DFT results

| crystal | symmetry | case | observed | method | remark | result |
|---|---|---|---|---|---|---|
| ScBiMn2O6 | R3 | +1.2% uniaxial strain along [0001] | - | PBE0 | - | highest spin moment of any atom 4.282 Bohr magnetons |
| intermetallic CaMnBi2 | I-4m2, No. 119 | +3% uniaxial strain parallel to [100] | unstrained CaMnBi2 (P4/nmm): ordered moment = 3.68 μB (single crystal, for Mn, 50 K, single-crystal neutron diffraction) | DFT (PBE) | - | highest spin moment of any atom 3.988 Bohr magnetons |
| AgMoP2Se6 | C2, No. 5 | - | - | DFT (LDA) | - | highest spin moment of any atom 2.050 Bohr magnetons |
| intermetallic SrEu2Cd8Sn3 | Pnnm, No. 58 | - | - | PBE+U | - | highest spin moment of any atom 6.750 Bohr magnetons |
| sodium silver cobalt oxide (Na3Ag3CoO4) | P63mc, No. 186 | - | - | PBE+U | - | highest spin moment of any atom 2.590 Bohr magnetons |
| intermetallic EuCrAl3 | P63/mmc, No. 194 | - | - | PBE+U | - | highest spin moment of any atom 6.700 Bohr magnetons |
| hexagonal gadolinium oxysulfide | P-3m1, No. 164 | - | ordered moment = 6.78 μB (powder, for Gd, 1.8 K, magnetisation plateau above 12 T) | LAK | - | highest spin moment of any atom 6.703 Bohr magnetons |
| B1 gadolinium nitride | - | (110) biaxial strain, ε = -1% | GdN (Fm-3m): ordered moment = 7 μB (film, 79.4 nm, for Gd, SQUID saturation magnetisation) | DFT (PBE) | - | highest spin moment of any atom 6.804 Bohr magnetons; ΔE vs. the undeformed cell 3.347 meV per atom; average in-plane normal stress (+ tensile, − compressive) -3.309 GPa |
| calcium lanthanum iron oxide (CaLa2FeO6) | R-3, No. 148 | - | - | rSCAN | - | highest spin moment of any atom 3.389 Bohr magnetons |
| CdMnSe2 | Cm | - | - | DFT (LDA) | - | highest spin moment of any atom 4.537 Bohr magnetons |
| scandium iron silicide (ScFeSi) | Pnma, No. 62 | - | - | DFT (PBE) | - | highest spin moment of any atom 0.020 Bohr magnetons |
| nickel zirconium fluoride (NiZrF6) | Fm-3m, No. 225 | - | - | RPBE | - | highest spin moment of any atom 1.737 Bohr magnetons |
| CsGdF4 | Pnma | - | - | PBE+U | - | highest spin moment of any atom 6.840 Bohr magnetons |
| ZrCuSiAs-type LaMnAsO | - | P = 4 GPa | LaMnAsO (ZrCuSiAs type, P4/nmm) at ambient pressure: ordered moment = 3.34 μB (for Mn, neutron scattering) | optB88-vdW+U | - | highest spin moment of any atom 4.205 Bohr magnetons |
| potassium iron oxide (KFe11O17) | R3m, No. 160 | - | - | DFT (r2SCAN) | - | highest spin moment of any atom 4.090 Bohr magnetons |
| Mg2VCr2O8 | Cmce | - | - | PBE+U | - | highest spin moment of any atom 2.050 Bohr magnetons |
| BiNiO2F2 | C2/c | - | - | DFT (r2SCAN) | - | highest spin moment of any atom 1.870 Bohr magnetons |
| strontium nickel aluminum oxide (Sr2NiAl6O12) | R-3, No. 148 | - | - | DFT (r2SCAN) | - | highest spin moment of any atom 1.690 Bohr magnetons |
| Fe2SeTe | - | free-standing 2D crystal | - | DFT (r2SCAN) | - | highest spin moment of any atom 3.140 Bohr magnetons |
| calcium magnesium nickel oxide (Ca2MgNiO6) | P4/mmm, No. 123 | - | - | DFT (PBEsol) | doubtful | highest spin moment of any atom 0.489 Bohr magnetons |
| iron(II) iodide | - | free-standing 2D crystal | - | hybrid DFT (HSE06) | - | highest spin moment of any atom 3.585 Bohr magnetons |
| intermetallic PtFe | Pm-3m, No. 221 | in the CoFe lattice | unstrained PtFe (CuAuI type, P4/mmm): ordered moment = 2.8 μB (for Fe, 300 K, atomically ordered) | DFT (PBE) | - | highest spin moment of any atom 2.463 Bohr magnetons |
| cadmium cobalt nickel oxide (Cd3CoNiO6) | R-3c, No. 167 | - | - | DFT (r2SCAN) | - | highest spin moment of any atom 1.040 Bohr magnetons |
| Mn2AsCl | P4mm, No. 99 | - | - | DFT (PBE) | - | highest spin moment of any atom 4.041 Bohr magnetons |